{"compound": "MoAl", "space_group": "Cmmm", "method": "PET-OMat-S (machine-learned potential)", "K0 [GPa]": 173}
{"compound": "YSc₆InN₈", "space_group": "C2/m", "method": "SevenNet-0 (machine-learned potential)", "K0 [GPa]": 194}
{"compound": "Ca₂Cl₃Br", "space_group": "P3m1", "method": "PET-MAD-S 1.6+D3(BJ) (machine-learned potential)", "K0 [GPa]": 18}
{"compound": "rock-salt zirconium mononitride", "lab value": "bulk modulus 248 GPa", "method": "GGA-PBEsol", "K0 [GPa]": 272}
{"compound": "LiLaAg₂", "space_group": "P4/mmm", "method": "PET-OMAD-S (machine-learned potential)", "K0 [GPa]": 43}
{"compound": "MgCd₂SeTe₂", "space_group": "Cm", "method": "GGA-PBEsol", "K0 [GPa]": 43}
{"compound": "TaGeC₂", "space_group": "P3m1", "method": "PET-OMat-S (machine-learned potential)", "K0 [GPa]": 177}
{"compound": "Ti₂N₂O", "space_group": "Cmc2₁", "method": "MACE-MPA-0 (machine-learned potential)", "K0 [GPa]": 70}
{"compound": "ScCu₂AlO₄", "space_group": "P3̄m1", "method": "SevenNet-l3i5 (machine-learned potential)", "K0 [GPa]": 148}
{"compound": "RbLaSn₂O₆", "space_group": "P4/mmm", "method": "GGA-PBEsol", "K0 [GPa]": 155}
{"compound": "MoMn₆Co", "space_group": "P6̄m2", "method": "MACE-MPA-0 (machine-learned potential)", "K0 [GPa]": 145}
{"compound": "Ca₂TiFeO₆", "space_group": "P4/mmm", "method": "PET-OMat-S (machine-learned potential)", "K0 [GPa]": 153}
{"compound": "Al₄As₃Sb", "space_group": "Pmm2", "method": "GGA-PBE", "K0 [GPa]": 62}
{"compound": "Ga₂AlNAs₂", "space_group": "I4̄m2", "method": "PBE+D4", "K0 [GPa]": 90}
{"compound": "rock-salt gallium(III) nitride", "lab value": "bulk modulus 208 GPa (NaCl type, bulk material, high-pressure phase, high-pressure X-ray diffraction)", "method": "r²SCAN", "K0 [GPa]": 246}
{"compound": "Cd₂Zn₂S₃Se", "space_group": "P3m1", "method": "GGA-PBEsol", "K0 [GPa]": 65}
{"compound": "Ru₂PtNi", "space_group": "P3m1", "method": "PET-OMat-S (machine-learned potential)", "K0 [GPa]": 249}
{"compound": "CdMgS₂", "space_group": "P3m1", "method": "GGA-PBE", "K0 [GPa]": 54}
{"compound": "Ag4CuInSn2", "space_group": "Pm", "method": "PET-OMat-S (machine-learned potential)", "K0 [GPa]": 62}
{"compound": "YBi", "space_group": "Fm-3m", "system": "on the lattice of YSb", "method": "GGA-PBEsol", "K0 [GPa]": 76}
{"compound": "FeCo₂NiB₄", "space_group": "Pm", "method": "PET-OMat-S (machine-learned potential)", "K0 [GPa]": 278}
{"compound": "Zr3CN", "space_group": "R-3", "method": "GGA-PBEsol", "K0 [GPa]": 198}
{"compound": "SnSi₉", "space_group": "I4̄m2", "system": "lattice parameters set to GeSi₉ values", "method": "PET-OMAD-S (machine-learned potential)", "K0 [GPa]": 100}
{"compound": "GaFe3O6", "space_group": "R3", "method": "PET-OMat-S (machine-learned potential)", "K0 [GPa]": 187}
{"compound": "Ti2Mo9Cu", "space_group": "C2/m", "method": "EAM (force field)", "K0 [GPa]": 198}
{"compound": "AgCdN", "space_group": "P-6m2", "method": "DFT-LDA", "K0 [GPa]": 107}
{"compound": "AgCu₂Br₃", "space_group": "I4̄m2", "method": "GFN1-xTB (tight binding)", "K0 [GPa]": 46}
{"compound": "Ag₂GaFeTe₄", "space_group": "I4̄", "method": "PET-OMat-S (machine-learned potential)", "K0 [GPa]": 38}
{"compound": "In₅PSb₄", "space_group": "R3m", "method": "PET-OMAD-S (machine-learned potential)", "K0 [GPa]": 44}
{"compound": "MoSi₃C₄", "space_group": "P3m1", "method": "MACE-MPA-0 (machine-learned potential)", "K0 [GPa]": 187}
{"compound": "NaLaHf2O6", "space_group": "P4/mmm", "method": "SevenNet-0 (machine-learned potential)", "K0 [GPa]": 171}
{"compound": "LiAuGa₂", "space_group": "Fm3̄m", "system": "lattice parameters set to LiIrGa₂ values", "method": "GGA-PBEsol", "K0 [GPa]": 160}